DFT results

We ran r2SCAN+U on alpha-TeO2 in P41212 and found that its volume per atom is 15.1 Å³/atom. As measured, TeO2 (P41212) has a volume of 14.66 Å³/atom (diffraction). When Ag1 B1 Be1 O3 in P21, no. 4 is calculated with r2SCAN+rVV10, the volume per atom is 10.3 Å³/atom. When Br3 Ge1 Na1 in Cmcm, no. 63 is calculated with r2SCAN+rVV10, the volume per atom is 27.0 Å³/atom. When CaB6C2 in Cmmm is calculated with r2SCAN, the volume per atom is 10.1 Å³/atom. When Fe1 S2 V1 in P-3m1, no. 164 is calculated with r2SCAN, the volume per atom is 15.7 Å³/atom. We ran r2SCAN0 on B1 cesium fluoride and found that its volume per atom is 26.8 Å³/atom. Experiment gives CsF (Fm-3m) a volume of 27.11 Å³/atom (diffraction). When C2 Ca1 N2 Pt1 in P-3m1, no. 164 is calculated with r2SCAN, the volume per atom is 12.4 Å³/atom. When Cd2 K2 Mn1 S4 in C2/c, no. 15 is calculated with r2SCAN, the volume per atom is 25.7 Å³/atom. We ran r2SCAN on LuOBr (lutetium oxybromide) in Pmmn, no. 59 and found that its volume per atom is 23.4 Å³/atom. In experiments on LuOBr (P4/nmm), the volume is 19.73 Å³/atom (293 K, diffraction). When Co1 O6 Pb1 Te2 in P21, no. 4 is calculated with r2SCAN+U, the volume per atom is 15.8 Å³/atom. When NOCl (nitrosyl chloride) in Pnma, no. 62 is calculated with HSE06+D3, the volume per atom is 21.4 Å³/atom. We ran r2SCAN on La3 Li3 Sb4 in R-3m, no. 166 and found that its volume per atom is 28.1 Å³/atom.